Simulation summary

We ran GGA-PBE on Si7C in P-43m and found that its ΔE_f is 0.17 eV/atom.
When Ca2PbF6 in P-3m1 (+0.5% biaxial strain in the (11-20) plane) is calculated with GGA-PBE, the cell parameter a is 4.024 Å, the c is 9.885 Å, the crystallographic density D_x is 4.832 g/cm³, the mean nearest-neighbour (NN) spacing is 2.391 Å, the shortest Pb–neighbor distance in the first coordination shell is 2.523 Å and the longest Pb bond length in the first coordination shell is 2.644 Å.
We ran GGA-PBEsol on TaGe in I-4m2 and found that its crystallographic density D_x is 12.03 g/cm³, its mean nearest-neighbour (NN) spacing is 2.574 Å, its cell parameter a is 4.946 Å, its c is 2.861 Å and its Ta-site bond length averaged over the 6 nearest neighbours is 2.670 Å.
We ran rev-vdW-DF2 on Pt3TeSe5 in P3m1 ((0001) plane strained biaxially by +1.6%) (remark: doubtful) and found that its density of states within about 0.2 eV of the Fermi energy is 0.362 states/eV per atom.
We ran AM05 on 6H-carborundum (P = 12 GPa, initial structure P63mc, form 2) and found that its enthalpy relative to the P63mc phase (form 1) is -0.240 meV atom⁻¹.
When the zinc tantalum antimonide ZnTaSb2 in R3m is calculated with PET-OMAD-S (machine-learned potential), the C44 is 0.90 GPa, the isotropic Poisson ratio (VRH) is 0.482, the longitudinal sound speed in the polycrystalline material is 2.573 km/s, the transverse elastic wave velocity in the polycrystal is 0.485 km/s and the elastic-constant Debye temperature T_D is 53.80 K.
We ran GGA-PBE on Sn5Ge5Si2 in Cm and found that its cell volume per atom is 28.0 Å³/atom.
When the indium gallium antimonide In2GaSb3 in P3m1 (uniaxial strain ε = -3% along [0001]) is calculated with GGA-PBEsol, the strain averaged over the two transverse directions is 0.784 %.
We ran MACE-MPA-0+D3(BJ) (machine-learned potential) on the lutetium gallium scandium oxide Lu2GaScO6 in P-6m2 and found that its C44 is 98.24 GPa, its isotropic Poisson ratio (VRH) is 0.304, its longitudinal sound speed in the polycrystalline material is 5.960 km/s, its transverse elastic wave velocity in the polycrystal is 3.165 km/s and its elastic-constant Debye temperature T_D is 454.4 K.
We ran MACE-MPA-0 (machine-learned potential) on NiSbS (nickel antimonide sulfide) in P2_13 ((001) plane strained biaxially by +1.6%) and found that its cell volume per atom is 18.0 Å³/atom. Experiment gives unstrained NiSbS (P213) a volume of 17.41 Å³/atom (diffraction).
When Sr2SnZrS2O4 in I4/m is calculated with LDA, the ΔE_f is -2.50 eV/atom.
We ran PET-OMat-S (machine-learned potential) on the molybdenum tungsten oxide MoWO5 in Amm2 (remark: without LO-TO splitting) and found that its highest phonon wavenumber at q = 0 (without LO–TO splitting) is 838 cm-1.